Benchmark for ZrPd3Si3 (Cmcm)

Volume. Calculations give 15.07 Å³/atom with r2SCAN and 15.33 Å³/atom with PBE. Measurements give 14.91 Å³/atom (295 K, diffraction).